HSE06@PBE predicts that neutral P on the As site (next to 1 Al and 3 Ga) in Al1 As3 Ga3 P1 in R3m, rhombohedral (supercell size: 32 atoms) has a calculated largest energy gap near the Fermi level of 1.807 eV and a calculated ε(lowest unoccupied) − ε(highest occupied) of 1.807 eV.
HSEsol gives Ba2ZrTiO6 in Fm-3m a calculated largest energy gap near the Fermi level of 3.842 eV and a calculated ε(lowest unoccupied) − ε(highest occupied) of 3.842 eV. Experimentally, Ba2ZrTiO6 (alloy, Pm-3m) has a band gap of 3.3 eV (diffuse reflectance).
r2SCAN+D3(BJ)-ATM gives GaAlN2 in Cm a calculated largest energy gap near the Fermi level of 3.499 eV and a calculated ε(lowest unoccupied) − ε(highest occupied) of 3.499 eV.
HSE06 predicts that anti-Ruddlesden-Popper Sr4Sb2O in I4/mmm has a calculated largest energy gap near the Fermi level of 1.587 eV and a calculated ε(lowest unoccupied) − ε(highest occupied) of 1.587 eV.
PBE+D3(BJ) predicts that In replacing Zn in Cd2 S1 Te2 Zn1 in P3m1, trigonal (substitution level 1/4) has a calculated largest energy gap near the Fermi level of 0.272 eV and a calculated ε(lowest unoccupied) − ε(highest occupied) of 0.000 eV.
PBE+D3(BJ) predicts that a neutral N-on-Al antisite (site 2 of 2) in GaAl2N3 in Cmc21 (24-atom cell) has a calculated largest energy gap near the Fermi level of 0.574 eV and a calculated ε(lowest unoccupied) − ε(highest occupied) of 0.000 eV. In experiments on GaAl2N3 (alloy, P63mc), the band gap is 4.87 eV (film, optical transmittance and reflectance).
HSE06 gives a neutral Se-site vacancy in a sheet of palladium selenite (supercell size: 20 atoms) (remark: doubtful) a calculated largest energy gap near the Fermi level of 2.205 eV.
vdW-DF2 predicts that P substituting for O (site 1 of 2) in Rb3NbO8 in I-42m (1 in 16) has a calculated largest energy gap near the Fermi level of 1.020 eV and a calculated ε(lowest unoccupied) − ε(highest occupied) of 1.020 eV.